1T-HfS2 in P-3m1
functional: r²SCAN+rVV10
V/N: 22 Å^3/atom

PdS in P42/mmc
functional: PBE
V/N: 20 Å^3/atom
lab value: PdS (P42/m): volume = 17.08 Å³/atom (diffraction)

cubic perovskite F3RbZn in Pm-3m, +2% biaxial strain in the (110) plane
functional: PBE
V/N: 15 Å^3/atom
lab value: unstrained F3RbZn (P63/mmc): volume = 14.50 Å³/atom (diffraction)

IPZn2 in P3m1
functional: LDA
V/N: 24 Å^3/atom

Ga4S2SeTe in P3m1, +1.6% biaxial strain in the (0001) plane
functional: LDA
V/N: 24 Å^3/atom

hexagonal close-packed V
functional: RPBE
V/N: 14 Å^3/atom
lab value: V (Im-3m): volume = 13.72 Å³/atom (diffraction)

Lu2ScZn9 in P-3m1
functional: RPBE
V/N: 18 Å^3/atom

BCd2LaRu2 in P4/mmm, +3% biaxial strain in the (001) plane
functional: r²SCAN
V/N: 19 Å^3/atom

AlGaN2 in Pmc21, -1% uniaxial strain along [010]
functional: r²SCAN
V/N: 11 Å^3/atom

CdMnS2 in P3m1
functional: PET-OMat-S (machine-learned potential)
remark: not the ground state
V/N: 24 Å^3/atom

Ba2ZrSnO6 in P4/mmm, +1.2% biaxial strain in the (110) plane
functional: rigid-ion Morse (force field)
V/N: 15 Å^3/atom

KMgAs in P4/nmm, -1.5% biaxial strain in the (100) plane
functional: PET-OMAD-S (machine-learned potential)
V/N: 26 Å^3/atom

Mo2O11Ta2 in R-3m, at 8 GPa
functional: MACE-MPA-0+D3(BJ) (machine-learned potential)
V/N: 13 Å^3/atom

IrSi2Ti in P4/mmm
functional: PBE
V/N: 14 Å^3/atom

Ge2Te5V2 in P-3m1, P-3m1 order with 43% unlike pairs
functional: rVV10
V/N: 27 Å^3/atom

La5Pb3Br in P63/mcm
functional: r²SCAN
V/N: 33 Å^3/atom